Simulation summary

LiO₈W₂Yb in #13 by r²SCAN0 → volume per atom 12 Å³/atom; vs experiment: volume = 11.82 Å³/atom (diffraction)
orthorhombic lanthanum ferrite by DFT (LDA) → volume per atom 11 Å³/atom; vs experiment: volume = 12.10 Å³/atom (50 K, diffraction)